When W<sub>2</sub>STe<sub>3</sub> in Pm is calculated with r2SCAN+D3(BJ), the mean interlayer spacing ⟨d⟩ is 7.088 Å.
We ran LDA on Ru<sub>2</sub>CoNi<sub>2</sub>Al<sub>5</sub> in P4mm and found that its density of states within about 0.2 eV of the Fermi energy is 0.395 states/eV per atom.
When the (100) surface of Ti2Te3 in C2/m (18.0 Å film) is calculated with LDA, the density of states within about 0.2 eV of the Fermi energy is 0.887 states/eV per atom.
When the (100) surface of Sr2GaSbP in P21/m (20.9 Å film) is calculated with HSE06 (remark: doubtful: the cells may differ in a second way, such as a distortion that only some of them made, so their differences needn't come from the stated change), the E<sub>vac</sub> − E<sub>F</sub> is 3.08 eV.
When Pu<sub>2</sub>Pt<sub>2</sub>In in P4/mbm is calculated with SevenNet-0 (machine-learned potential) (remark: not the ground state), the formation energy from the elements is -0.11 eV per atom.
Experiment gives DyFeSi (P4/nmm) a saturation moment per atom of 1.73 μB (PbFCl type). When DyFeSi in P4/nmm is calculated with PBEsol+U (remark: doubtful: the run may have ended in a false, metastable or unconverged electronic or spin state), the magnetic moment is 1.47 μB/atom.
We ran PET-OMAD-S (machine-learned potential) on Zr<sub>4</sub>VMo<sub>5</sub>Ir<sub>2</sub> in Amm2 and found that its formation energy from the elements is -0.38 eV per atom.
We ran LDA on Zn substituting for In in InSn in Pmmn (12.5% Zn) and found that its density of states within about 0.4 eV of the Fermi energy is 0.452 states/eV per atom.
We ran HSE06 on Cl incorporated on the C sublattice in Ti<sub>3</sub>AlC<sub>2</sub> in P6<sub>3</sub>/mmc (sublattice concentration 1/16) and found that its density of states within about 0.4 eV of the Fermi energy is 0.268 states/eV per atom.
When the (010) surface of Sc<sub>6</sub>PtCu<sub>5</sub> in Cmmm (6.8 Å slab) is calculated with WC (remark: doubtful: it includes the strain energy of another functional's geometry), the surface energy γ is 1.66 J m-2.
We ran PBEsol+D3 on K<sub>2</sub>Cd<sub>2</sub>F<sub>2</sub>BrCl<sub>3</sub> in Pm and found that its CBM effective mass is 0.48 m_0.
We ran PBEsol on Fr<sub>4</sub>OCl<sub>2</sub> in I4/mmm and found that its computed minimum vertical band gap is 0.172 eV.
When Bi substituting for Pt in PtSe2 in R-3m (1 in 8) is calculated with optB88-vdW (remark: doubtful: it includes the strain energy of another functional's geometry), the substitution energy is 1.04 eV.
We ran r²SCAN on the (001) surface of Ir<sub>5</sub>Rh<sub>4</sub> in Immm (11.4 Å slab) and found that its surface energy γ is 3.05 J m-2.
When Ga<sub>6</sub>P<sub>5</sub>As in P31m is calculated with r²SCAN, the volume is 20.6 Å^3/atom.
When Y3ScPd8Cu4 in Immm is calculated with PBEsol, the volume is 16.0 Å^3/atom.
We ran MACE-MPA-0 (machine-learned potential) on CuAuO<sub>2</sub> in P6<sub>3</sub>/mmc (remark: without LO-TO splitting) and found that its highest-frequency Γ mode without LO–TO splitting is 503 cm-1.
When Li<sub>3</sub>BrI<sub>2</sub> in Imm2 is calculated with r2SCAN+rVV10, the CBM effective mass is 0.37 m_0.
Measurements on Fe2AlB2 (Cmmm) find an ordered moment of 1.4 μB (orthorhombic AlFe2B2 type, for Fe, neutron powder diffraction). We ran rMS-RPBEl on Fe<sub>2</sub>AlB<sub>2</sub> in Cmmm and found that its density of states within about 0.4 eV of the Fermi energy is 0.252 states/eV per atom, its spin polarisation of the electronic states near the Fermi level is 10.15 % and its largest single-site spin moment (m<sub>max</sub>) is 1.491 μB.
When Fe2CoSn3 in Cmmm is calculated with r²SCAN, the density of states within about 0.4 eV of the Fermi energy is 0.617 states/eV per atom, the spin polarisation of the electronic states near the Fermi level is -32.13 % and the largest single-site spin moment (m<sub>max</sub>) is 2.694 μB.
We ran PBEsol on TiGeO4 in C2/m and found that its formation energy from the elements is -2.40 eV per atom.
We ran r²SCAN on Rb2MoO4 in C2/m and found that its unit-cell parameter a is 12.86 Å, its lattice parameter b is 6.234 Å and its lattice constant c is 7.856 Å.
We ran r2SCAN+rVV10 on the (001) surface of CoPd2 in I4/mmm (11.1 Å film) and found that its density of states within about 0.2 eV of the Fermi energy is 0.669 states/eV per atom, its spin polarisation of the electronic states near the Fermi level is -51.07 % and its largest single-site spin moment (m<sub>max</sub>) is 2.253 μB.
We ran PBEsol+U on MnNiV2O7 in C2 (remark: not the ground state) and found that its largest single-site spin moment (m<sub>max</sub>) is 4.526 μB.
We ran HSEsol on a two-dimensional structure of YSI and found that its conduction band minimum below the vacuum level is 3.62 eV.
When Zn substituting for Ag in Ti2Pd3Ag in P4mm (1 in 4) is calculated with r²SCAN, the unit-cell parameter a is 3.304 Å, the lattice constant c is 8.528 Å, the mean distance between the dopant and its 10 nearest neighbours is 2.745 Å and the relative variation of the volume per atom is -0.871 %.
When a neutral interstitial O atom in SrZr<sub>2</sub>Pt<sub>2</sub> in I4/mmm (25-site supercell) is calculated with HSE06, the density of states within about 0.4 eV of the Fermi energy is 0.446 states/eV per atom.
We ran r2SCAN-L on Hf incorporated on the Ta sublattice in YTaGe in I4/mmm (sublattice concentration 1/10) (remark: doubtful: it includes the strain energy of another functional's geometry) and found that its substitution energy is -0.21 eV.
We ran r²SCAN on Li<sub>3</sub>AgBi<sub>4</sub>Zr<sub>2</sub>O<sub>8</sub>Se<sub>4</sub> in C222 and found that its CBM effective mass is 0.25 m_0.
When ZnCuO<sub>2</sub> in P4/mmm is calculated with LDA+U (remark: doubtful: it includes the strain energy of another functional's geometry), the energy of mixing ΔE<sub>mix</sub> (reference states: ZnO and CuO, both in space group Fm-3m) is -1.601 meV per atom.
We ran HISS on the (010) surface of In<sub>3</sub>GaN<sub>2</sub>As<sub>2</sub> in Cm (7.7 Å slab) and found that its conduction band minimum below the vacuum level is 4.11 eV.
We ran MS-PBEl on a neutral Mo vacancy in TaW5Mo2 in I4/mmm (32-atom cell, from the pure elements) (remark: doubtful: it includes the strain energy of another functional's geometry) and found that its ΔE<sub>f</sub> is 4.34 eV.